HISS predicts that a Cu dopant on a Si site (site 5 of 5) in SiC (carborundum) (space group P3m1) (1 in every 35 substituted) (remark: doubtful) has a computed widest DOS gap near the Fermi level EF of 1.648 eV. In the lab, undoped SiC (2H, P63mc) shows a band gap of 3.3 eV (298 K, indirect, approximate).
r2SCAN gives the (001) surface of La2PtPd2 (space group Immm) (8.0 Å film) a density of states within about 0.2 eV of the Fermi energy of 0.723 states/eV per atom.
r2SCAN gives a (110) film of TiPt2Al (about 8 Å thick, with Ga for the outermost Al) a magnetization M of 0.21 Bohr magnetons per atom.
PBEsol predicts that the (11-20) surface of UCu2As2 (space group P-3m1) (6.0 Å film) has a vacuum work function of 3.85 eV.
PBEsol gives CsNa₂H₂F(010) surface (space group Immm) (9.2 Å thick) a computed band gap of 3.08 eV.
r2SCAN+D3(BJ)-ATM predicts that TaO₂ (tantalum(IV) oxide) (space group P2₁/c) has a V/N of 11.6 A^3/atom. As measured, TaO2 (I41/a) has a volume of 11.31 Å³/atom (diffraction).
r2SCAN gives the (11-20) surface of ThCu2P2 (space group P-3m1) (4.0 Å film) a surface energy γ of 1.01 J m-2.
LDA predicts that a free-standing 2D crystal of Sn₂InSbSe₅ (space group Cmc2₁) (2L) has a computed band gap of 0.74 eV.
LDA predicts that a vanadium dopant on a W site (site 2 of 2) in TaNbW₂Se₈ (space group P3m1) (1 in every 8 substituted) (remark: doubtful: it includes the strain energy of another functional's geometry) has a substitution energy of -0.22 eV.
r2SCAN+rVV10 predicts that a neutral Ni interstitial in Hf₂Ni₃CuAl₂ (space group P3m1) (32-atom simulation cell, with respect to the elemental phases) (remark: doubtful: it includes the strain energy of another functional's geometry) has a defect formation enthalpy ΔHf of 0.12 eV.
r2SCAN predicts that Cu₃InSe₄(100) surface (space group I4̄2m) (14.0 Å thick) has a nearest-neighbor distance averaged over all atoms of 2.389 Å, a film thickness measured between the outermost atomic centers of 13.87 Å and a minimum interatomic distance of 2.282 Å.
PBEsol predicts that rock-salt plutonium antimonide(001) surface (9.2 Å thick) has a surface energy γ of 0.75 J m-2.
r2SCAN gives a neutral Ni monovacancy (6-fold site) in AgNi₅Te₈ (space group I4̄m2) (simulation box of 28 atoms) a density of states within about 0.4 eV of the Fermi energy of 0.631 states/eV per atom.
r2SCAN+SOC gives Ta substituting for V in Ti2VMo5 (space group I4/mmm) (1 in 4) a substitution energy of -0.21 eV.
PBEsol predicts that CsCl-type DyCd(110) surface (10.5 Å thick) has a surface energy γ of 0.77 J m-2.
PET-OMAD-S (machine-learned potential) gives K₂Ag₂GeSe₄ (space group Fddd) a V/N of 26.9 A^3/atom.
r2SCAN predicts that neutral interstitial H in Ag₅Al₃ (space group Cm) (simulation box of 32 atoms) has a density of states within about 0.4 eV of the Fermi energy of 0.219 states/eV per atom.
PBEsol gives Hf₈C₂N₃(110) surface (space group C2/m) (11.0 Å thick) a vacuum work function of 3.15 eV.
PBEsol gives Rh4Co5 (space group I4/mmm) a magnetization M of 1.03 Bohr magnetons per atom.
LDA predicts that Sc₂IrAl (space group P4/mmm) has a density of states within about 0.2 eV of the Fermi energy of 0.510 states/eV per atom and a mean Fermi speed of 4.647 10⁵ m/s.
HSE06 gives neutral antisite Y on the Ir sublattice (next to 3 Y and 6 Zn) in YIrZn (space group P31m) (27-atom simulation cell, with respect to the elemental phases) (remark: doubtful: it includes the strain energy of another functional's geometry) a defect formation enthalpy ΔHf of 3.65 eV.
HISS predicts that Pd₂Au₂Cu(110) surface (space group C2/m) (14.1 Å thick) has a density of states within about 0.2 eV of the Fermi energy of 0.221 states/eV per atom.
PBEsol predicts that Mn₃Co(100) surface (space group I4/mmm) (5.2 Å thick) (remark: doubtful) has a nearest-neighbor distance averaged over all atoms of 2.373 Å, a film thickness measured between the outermost atomic centers of 4.318 Å and a minimum interatomic distance of 2.290 Å.
r2SCAN predicts that a neutral Sb monovacancy in GaB₄P₄Sb (space group I4̄) (40-atom simulation cell, with respect to the elemental phases) has a defect formation enthalpy ΔHf of 4.03 eV.